Ca3Sc2Si3O12 (Ia-3d) | r²SCAN | modulus of elasticity in shear 81 GPa | tensile modulus 205 GPa
chalcopyrite CuBS₂ | r2SCANh | theoretical bandgap 2.6 eV; vs experiment: band gap 3.61 eV (powder, UV-Vis diffuse reflectance)
Cs2MgGeSe4 (I-42m) | HSE06+D3 | theoretical Eg (direct) 3.24 eV | theoretical band gap in the presence of spin-orbit coupling 2.84 eV | crystal density 4.71 g/cm3 | energy above the convex hull of competing phases 34 meV atom⁻¹
LiRuO3 (R-3) | r²SCAN | volume per atom 11 Å3/atom
cubic Sc₆Zr₂N₇ (Fm3̄m) | r²SCAN | compression modulus 205 GPa
monoclinic Li₆ZnGe₃Te₂S₈ (C2) | HSE | theoretical Eg (direct) 3.01 eV | theoretical band gap in the presence of spin-orbit coupling 2.94 eV
monoclinic KCu₃Ni₃In(P₂O₇)₄ (P2) | r2SCAN+U | max. atomic moment 1.74 μB | volume magnetization μ0M 0.00 T | energy of the lowest non-ferromagnetic order relative to the ferromagnetic state -7 meV per magnetic atom
Ni2B (I4/mcm), (111) surface, no spin | r²SCAN | surface energy per unit area 2.6 J/m^2
tetragonal La₃Bi₅O₈I₈ (P4mm) | HSE | theoretical Eg (direct) 2.42 eV
orthorhombic Na₃VSe₄ (Pnma) | r2SCAN+rVV10 | theoretical bandgap 1.1 eV
orthorhombic Pb₃O₅ (Cmce) | r²SCAN | volume per atom 15 Å3/atom
cubic LiAuSi (F4̄3m) | r²SCAN | modulus of elasticity in shear 19.7 GPa | tensile modulus 54.8 GPa
Li4MgCdAs2Te (P3m1) | r2SCAN+rVV10 | modulus of elasticity in shear 29 GPa | tensile modulus 70 GPa
rhombohedral Co₂Be₃ (R3̄m) | r²SCAN (remark: the magnetic order is undecided) | magnetic moment 0.0 Bohr magnetons per atom
cubic Co₂TaGa (Fm3̄m) | r²SCAN | volume per atom 13 Å3/atom; vs experiment: volume 12.99 Å³/atom (diffraction)
Yb3IrC4 (C2/m), (20-1) surface | r2SCAN+rVV10 | surface energy per unit area 1.4 J/m^2
monoclinic YZr₂O₅Cl (P2₁/c) | GGA-PBEsol | compression modulus 74 GPa
cubic KLi₂Sb (Fm3̄m) | HSE | theoretical Eg (direct) 2.38 eV | theoretical band gap in the presence of spin-orbit coupling 1.82 eV
trigonal Bi₂Hf₅N₄ (P3̄m1) | r2SCAN+rVV10 | volume per atom 16 Å3/atom
tetragonal Sc₂HfPt₃SnSb₂ (I4̄m2) | HSE | theoretical Eg (direct) 1.08 eV | theoretical band gap in the presence of spin-orbit coupling 0.89 eV
orthorhombic CoRuAlSi (Pmma) | r²SCAN | compression modulus 228 GPa
rhombohedral Zr₃In₂C₂Bi₂ (R3̄m) | r²SCAN | crystal density 7.99 g/cm3 | energy above the convex hull of competing phases 59 meV atom⁻¹ | cohesive energy per atom 5.21 eV/atom | total DOS at the Fermi energy 0.37 per eV per atom
BaSrSi4 (Pnma), (210) surface | r2SCAN+rVV10 | surface energy per unit area 0.7 J/m^2
monoclinic V₂Mo₂O₁₁ (P2₁/c) | r²SCAN | crystal density 3.87 g/cm3 | cohesive energy per atom 5.69 eV/atom